Calculated properties

* monoclinic AgAl₃Li₂O₆ [C2/m, #12]: PBE+D3(BJ) (remark: doubtful) hole mass (harmonic mean over directions) 3.841 m_e
* orthorhombic Ba₃HfO₉Zr₂ [Cmmm, #65], (001) plane strained biaxially by +3%: PET-OMAD-S (machine-learned potential) volume 15.2 Å³ per atom
* Zn3P2 [Ia-3], at 15 GPa: PET-OMAD-S (machine-learned potential) volume 15.6 Å³ per atom [experimental value: Zn3P2 (P42/nmc) at ambient pressure: volume 18.59 Å³/atom (diffraction)]
* tetragonal C₈Si₄Ta₃Zr [I4̄m2, #119]: PET-OMAD-S (machine-learned potential) lowest optical phonon at the zone centre (negative if imaginary) 89.77 cm⁻¹
* monoclinic HfPtS₄ [P2/m, #10], ε = +1.6% along [001], all other strain components zero: PBE+D3(BJ) calculated smallest direct gap 0.927 eV
* Ga2AlAs3 [Cm]: GFN1-xTB (tight binding) volume 23.2 Å³ per atom
* hexagonal Ge₃Si [P6̄m2, #187], uniaxial strain ∥ [0001]: +1.5%: r2SCAN lattice constant a 3.950 Å, lattice constant c 13.17 Å, density 4.590 g/cm³, mean distance to the nearest neighbour 2.423 Å, shortest distance from Si to its first shell of neighbours 2.416 Å, longest distance from Si to its first shell of neighbours 2.419 Å
* B2NP [Pmm2], at 1 GPa: LDA calculated smallest direct gap 1.407 eV